[HISS] AgGaOS (space group P2₁/c): calculated smallest direct gap = 2.381 eV
[HSEsol] Cd₂OSe (space group Cmc2₁), (110) surface, slab thickness = 7.2 Å (remark: doubtful: the cells may differ in a second way, such as a distortion that only some of them made, so their differences needn't come from the stated change): calculated smallest direct gap = 2.109 eV
[r2SCAN meta-GGA] NaO (space group Immm), (010) surface, 14.5 Å film: calculated smallest direct gap = 2.042 eV
[HISS] Sn4SeTe3 (space group P2/c), (110) surface, 11.1 Å film: calculated smallest direct gap = 0.841 eV
[HSE06 hybrid DFT] ordered InTe₀.₅S₀.₅ (space group Pmn2₁), (110) surface, slab thickness = 12.5 Å: calculated smallest direct gap = 1.871 eV
[r2SCAN meta-GGA] WSSe (space group Pnma): calculated smallest direct gap = 1.554 eV [experiment: WSSe (alloy, P63/mmc): optical gap = 1.77 eV (1 layer, micro-photoluminescence peak)]
[r2SCAN meta-GGA] Cs₂SnBr₄I₂ (space group I4/mmm), (100) surface, slab thickness = 11.9 Å: calculated smallest direct gap = 1.433 eV [experiment: Cs2SnBr4I2 (alloy, Fm-3m): optical gap = 1.63 eV (film, UV-vis-NIR absorption edge)]
[HSE06 hybrid DFT] barium strontium sulfide (Ba₂SrS₃) (space group P3̄m1), (101̄0) surface, slab thickness = 15.2 Å: calculated smallest direct gap = 2.282 eV
[HSE06 hybrid DFT] rhodium oxide (Rh₂O₃) (space group Pbcn): calculated smallest direct gap = 2.618 eV [experiment: Rh2O3 (III, Pbca): band gap = 1.2 eV]
[HSE12s] Sn2GeSi (space group P-3m1), (10-10) surface, 3.7 Å film, hydrogen-capped: calculated smallest direct gap = 0.955 eV
[r2SCAN meta-GGA] rubidium beryllium iodide (RbBeI₃) (space group C2/m): calculated smallest direct gap = 4.634 eV
[HSE06+D3(BJ)] Zr₂Sn₃S₃Se₇ (space group Cm), 2D form, 2-layer slab: calculated smallest direct gap = 1.201 eV
[HSE12] AlAsO₄ (space group Cmmm): calculated smallest direct gap = 4.150 eV, hole mass (harmonic mean over directions) = 1.244 m_e
[r2SCAN meta-GGA] niobium tungsten aluminum nitride (NbW₂AlN₄) (space group P3m1), (112̄0) surface, slab thickness = 4.5 Å (remark: doubtful: the gap is so narrow that the bands may be crossed or inverted): calculated smallest direct gap = 0.112 eV
[HSE06+D3(BJ)] SbP (space group R3m), 2D form, 1 layer thick: calculated smallest direct gap = 2.742 eV
[GW (G0W0@r2SCAN)] Ag₂CdSiSeTe₃ (space group Cm), (010) surface, slab thickness = 4.4 Å: calculated smallest direct gap = 3.767 eV